CdMgS₂ [P3m1, #156]
functional: r2SCAN+D3(BJ)
formation energy: -1.3 eV atom⁻¹

alpha-gallium nitride, under 8 GPa pressure
functional: DFT (PBEsol)
remark: without LO-TO splitting
highest optical phonon frequency at Γ: 713 1/cm
measured: GaN (P63mc) at ambient pressure: highest zone-centre phonon 692 cm⁻¹ (300 K, inelastic x-ray scattering)

Pt₂La [Fd3̄m, #227], lattice fixed to that of Mg₂La
functional: DFT (PBE)
remark: doubtful
DOS within ~0.2 eV of E_F: 0.510 states/eV per atom

cubic BaF2 [Fm-3m], +1.5% uniaxial strain along [110]
functional: PET-OMAD-S (machine-learned potential)
strain energy E_s: 0.830 meV per atom
uniaxial stress (+ tensile, − compressive): 0.887 GPa

zinc-blende boron phosphide [F4̄3m, #216], applied [110]–[001] shear of +1.12%
functional: PBE+D4
remark: doubtful
electron band mass: 0.31 m_0
measured: unstrained BP (zincblende, F-43m): electron mass 0.67 m_e (300 K)

NiCu₂Al [F4̄3m, #216]
functional: DFT (PBEsol)
remark: without LO-TO splitting
highest optical phonon frequency at Γ: 315 1/cm

Nb₂TiC₃ [P3̄m1, #164]
functional: DFT (PBEsol)
remark: without LO-TO splitting
highest optical phonon frequency at Γ: 643 1/cm

Hf₂TiZrN₄ [I4̄m2, #119]
functional: r2SCAN meta-GGA
computed band gap E_g: 0.0 eV

HgCdS₂ [R3m, #160]
functional: DFT-LDA
formation energy: -0.5 eV atom⁻¹

sphalerite-type cadmium telluride
functional: PBE+D3
computed E_g^dir: 0.749 eV
measured: band gap 1.56 eV (bulk)

BaZn [Pm-3m], on the lattice of BaHg
functional: DFT (PBEsol)
average nearest-neighbor distance: 3.540 Å
⟨d_NN⟩ (Zn site, 8-fold coordination): 3.540 Å

wurtzite zinc oxide [P6₃mc, #186], under uniaxial strain of +2.25% in the [0001] direction
functional: PBE0@PBE
computed E_g^dir: 3.260 eV
measured: unstrained ZnO (wurtzite, P63mc): band gap 3.2 eV